* Pb₄TeSe₃ in Pm3̄m, neutral tellurium monovacancy (V_Te), 32-atom supercell: PBEsol average outward displacement of the defect's nearest neighbors -0.164 angstrom, greatest distance moved by any host atom 0.164 angstrom
* Pd2TeSe3 in P21: PBE lowest Γ-point phonon frequency excluding acoustic modes (imaginary reported as negative) 12.48 cm^-1
* MnFe₂Al in Immm, cadmium substitutional on aluminum (Cd_Al), +0.75% biaxial strain in the (100) plane (cubic {110}), 1 in 8 substituted: r2SCAN (remark: doubtful: the moment doesn't fit the electron count, so bands are partly filled on this k-mesh) net spin magnetic moment per cell 23.66 Bohr magnetons, largest atomic spin magnetic moment 3.307 Bohr magnetons
* TaWN2 in Pmn21: PBE density of electronic states g(E) within roughly 0.2 eV on either side of the Fermi level 0.500 states/eV per atom
* alpha-SnO, indium substitutional on tin (In_Sn), 1 out of 16: LDA density of electronic states g(E) within roughly 0.4 eV on either side of the Fermi level 0.096 states/eV per atom
* Ti₂Ga in P6₃/mmc, (101̄0) surface, t_film = 3.9 Å: PBEsol mean distance to the closest neighbouring atom 2.585 angstrom, film thickness measured between the outermost atomic centers 2.571 angstrom, minimum interatomic distance 2.531 angstrom
* Ti in Fm3̄m: PET-OMat-S (machine-learned potential) volume per atom 17 Å³ per atom [measured: Ti (P63/mmc): volume 17.64 Å³/atom (diffraction)]
* BaSrHfZrO₆ in P4/nmm: PBE (remark: doubtful: it includes the strain energy of another functional's geometry) enthalpy of formation -3.5 eV atom⁻¹
* TaW₂MoN₄ in Amm2: WC density of electronic states g(E) within roughly 0.4 eV on either side of the Fermi level 0.432 states/eV per atom
* Ba3ZrSnO7 in I4mm, neutral O vacancy (next to 1 Sn and 1 Zr), 24-atom cell, from the pure elements: SevenNet-0 (machine-learned potential) defect formation enthalpy ΔHf 4.6 eV
* Mn₃Sn in P6₃/mmc, (0001) surface, t_film = 6.5 Å: PBE spin polarisation in the vicinity of the Fermi level -41.97 %, largest atomic spin magnetic moment 3.361 Bohr magnetons
* BaBiO₂Cl in Cmcm, (100) surface, t_film = 8.7 Å: r2SCAN conduction band minimum below the vacuum level 2.7 eV
* ZnAlGaSe4 in I-4, neutral Ga-on-Al antisite, 35-atom cell: r2SCAN average outward displacement of the defect's nearest neighbors 0.020 angstrom, greatest distance moved by any host atom 0.027 angstrom
* Cd₅S₃Se₂ in R3̄m, (112̄0) surface, t_film = 5.9 Å: r²SCAN+D4 density of electronic states g(E) within roughly 0.2 eV on either side of the Fermi level 0.282 states/eV per atom
* Cd₂AlCr₃S₈ in R3̄m: PBE me* 0.32 m0
* TiMoS₂Se₂ in P3m1, neutral molybdenum monovacancy (V_Mo), 24-atom cell, chemical potentials of the pure elements: r²SCAN+rVV10 (remark: doubtful: it includes the strain energy of another functional's geometry) defect formation enthalpy ΔHf 5.6 eV
* LuThAl₆ in P6̄m2: r²SCAN+D3(BJ)-ATM volume per atom 20 Å³ per atom
* Cr2PAs in Pmn21, (100) surface, 6.2 Å film: PW91 (remark: doubtful: it includes the strain energy of another functional's geometry) E_surf 1.8 J/m^2
* tetragonal ZrAl₃, neutral zirconium monovacancy (V_Zr), 32-atom simulation cell, Zr-rich chemical potentials: PET-OMat-S (machine-learned potential) defect formation enthalpy ΔHf 2.5 eV
* InN, (112̄0) surface, t_film = 5.3 Å: LDA conduction band minimum below the vacuum level 5.0 eV [measured: InN (P63mc): electron affinity 5.8 eV (approximate value)]
* AuAg2 in P-3m1, (10-11) surface, 7.2 Å film: EAM (force field) E_surf 0.9 J/m^2
* chalcopyrite AgGaS₂ in I4̄2d, (110) surface, t_film = 6.1 Å: PBEsol ionization potential 6.0 eV
* InAl₂N₂P in P3m1: PBEsol volume per atom 15 Å³ per atom
* TiNiAl₄ in Amm2, neutral interstitial carbon (Cᵢ), 36-atom cell, chemical potentials of the pure elements: SevenNet-0 (machine-learned potential) defect formation enthalpy ΔHf 0.3 eV